First-principles data

According to vdW-DF-cx, AlB2-type lutetium diboride has a volume of 11 A^3/atom. When LuB2 (P6/mmm) is measured, the volume is 11.26 Å³/atom (diffraction).

At the LAK level, hcp Mg [P63/mmc] shows a volume of 22 A^3/atom. Measurements on it find a volume of 23.24 Å³/atom (diffraction).